Calculated properties

O (space group Cmcm, #63), initial space group P-1; LDA; energy difference ΔE with respect to the Cmcm phase -0.01 meV per atom
SbOBr (space group P4/nmm, #129), (001) in-plane biaxial strain of +1.5%; HSE06+D3; a-axis length 3.832 angstrom; lattice parameter c 8.372 angstrom; ρ 5.880 g cm⁻³; mean nearest-neighbor separation 2.540 angstrom; shortest center-to-vertex distance in the Br coordination polyhedron 3.113 angstrom; largest Br–ligand distance in the first coordination shell 3.326 angstrom
Sn2SeSO10 (space group C2), at 1.5 GPa; HSE06+BSE; lowest direct exciton binding energy 0.922 eV; refractive index n at 589 nm with electron-hole interaction 1.820
Ba2BiTaO6 (space group C2/m, #12), -0.75% uniaxial deformation along [001]; HSE06; calculated minimum direct band gap 3.598 eV; 50th-percentile optical transition energy 8.602 eV; total energy per atom referenced to zero strain 0.536 meV per atom; σ_uniaxial (tensile > 0) -1.293 GPa; vs measured: Ba2BiTaO6 (R-3): band gap = 3.2 eV (film, 40 nm, optical absorption)
HfZrAg (space group I4mm, #107); PBEsol; enthalpy of formation -0.13 eV atom⁻¹
IrCuO4 (space group Cmmm); SevenNet-l3i5 (machine-learned potential) (remark: without LO-TO splitting); top zone-centre optical mode 705 1/cm
Ti2W7 (space group P-3m1, #164), +3.6% uniaxial deformation along [1-100]; r2SCAN; strain averaged over the two transverse directions -1.218 %
KVCl6 (space group F-43m, #216), -2% uniaxial deformation along [111]; HSE06; calculated band gap E_g 1.98 eV
V2Ru4ZnSi (space group P4/nmm), +1.5% biaxial strain in the (100) plane; SG4; near-Fermi-level density of states (DOS, window half-width ≈ 0.4 eV) 0.359 states/eV per atom
Ni2CoAl3 (space group P4/mmm, #123); r2SCAN; near-Fermi-level density of states (DOS, window half-width ≈ 0.2 eV) 0.441 states/eV per atom; G_VRH 97.57 GPa; aggregate Young's modulus Y (VRH) 249.4 GPa; elastic tensor component C11 280.2 GPa; elastic tensor component C12 122.5 GPa; elastic tensor component C13 159.3 GPa
Ge2SiN4 (space group Fd-3m, #227), (001) in-plane biaxial strain of -2.25%, no out-of-plane cell relaxation; PBEsol; calculated minimum direct band gap 1.646 eV
V4TiC5 (space group R-3m, #166), (0001) in-plane biaxial strain of +2%, no out-of-plane cell relaxation; HSE06; near-Fermi-level density of states (DOS, window half-width ≈ 0.2 eV) 0.234 states/eV per atom; total energy per atom referenced to zero strain 17.67 meV per atom; half-trace of the in-plane stress tensor (compression negative) 15.15 GPa
HfMo3Se2Te6 (space group P3m1, #156), +2.4% uniaxial deformation along [0001]; r2SCAN+rVV10; near-Fermi-level density of states (DOS, window half-width ≈ 0.4 eV) 0.215 states/eV per atom
naquite (FeSi), at 12 GPa; PBEsol; lowest zone-centre optic mode frequency (negative when imaginary) 223.8 1/cm
Sc4Sb2PSe (space group P4/mmm, #123), at the lattice parameters of Sc4As2PSe; HISS; elastic tensor component C33 315.6 GPa; elastic tensor component C44 45.62 GPa; ν_H 0.271; longitudinal sound velocity v_l (polycrystalline) 6.397 km/s; transverse elastic wave velocity in the polycrystal 3.585 km/s; Debye temperature from elastic wave velocities 439.2 K
CoSn (space group C2/m, #12); HSE06; volume per atom 15.9 Å³ per atom
ScHfNi4Al2 (space group P-6m2, #187); TM; near-Fermi-level density of states (DOS, window half-width ≈ 0.2 eV) 0.736 states/eV per atom
LaZnGa3 (space group I-4m2, #119); PET-MAD-S 1.6 (machine-learned potential); G_VRH 38.03 GPa; aggregate Young's modulus Y (VRH) 98.03 GPa; elastic tensor component C11 127.2 GPa; elastic tensor component C12 49.92 GPa; elastic tensor component C13 53.73 GPa; elastic tensor component C33 127.5 GPa
YRh2GaPb (space group P4/nmm, #129); HSE06 (remark: doubtful: it relaxed to a cell whose proportions differ from the given one's by over 8%); volume per atom 19.8 Å³ per atom
NbWRu2Rh2 (space group Imm2, #44); RPA@r2SCAN; enthalpy of formation 0.12 eV atom⁻¹
TaAlCo3Ni (space group R3m); EAM (force field); elastic tensor component C44 55.82 GPa; ν_H 0.331; longitudinal sound velocity v_l (polycrystalline) 5.078 km/s; transverse elastic wave velocity in the polycrystal 2.550 km/s; Debye temperature from elastic wave velocities 361.4 K
ScGa2BN4 (space group R3m); PET-MAD-S 1.6 (machine-learned potential); volume per atom 10.8 Å³ per atom
Al4P3Bi (space group I-42m, #121); SOGGA11 (remark: without LO-TO splitting); top zone-centre optical mode 429 1/cm
YCo3 (space group R-3m, #166); vdW-DF-cx; net magnetization 0.81 Bohr magnetons per atom; vs measured: net moment = 0.45 μB/atom (by vibrating-sample magnetometry, on a powder)
LaNiSn2 (space group Cmcm), -0.8% biaxial strain in the (001) plane; PBEsol; near-Fermi-level density of states (DOS, window half-width ≈ 0.2 eV) 0.479 states/eV per atom; total energy per atom referenced to zero strain 1.397 meV per atom; half-trace of the in-plane stress tensor (compression negative) -1.193 GPa
ZnTiBr6 (space group Fm-3m, #225); TASK (remark: doubtful); hole conductivity effective mass (directional harmonic mean) 1.054 m_e
SrCaS2O8 (space group R-3), +0.8% uniaxial strain along [0001]; HSE06; strain averaged over the two transverse directions -0.211 %
C20H10N2 (space group P-1, #2); evGW0@r2SCAN; calculated band gap E_g 2.62 eV
InBiSb2S3Te3 (space group Pm, #6); rev-vdW-DF2; 50th-percentile optical transition energy 1.877 eV
AgC2N3 (space group Pnma, #62), at 2 GPa; HSE06; volume per atom 14.4 Å³ per atom; vs measured: AgC2N3 (Pnma) at ambient pressure: volume = 14.53 Å³/atom (diffraction)
Be4ZnSe5 (space group I-4m2, #119); r2SCAN; enthalpy of formation -0.90 eV atom⁻¹
Fe2Ni9Pb (space group P4/mmm, #123), at the lattice parameters of Fe2Ni9Ge; HSE06; calculated band gap E_g 0.00 eV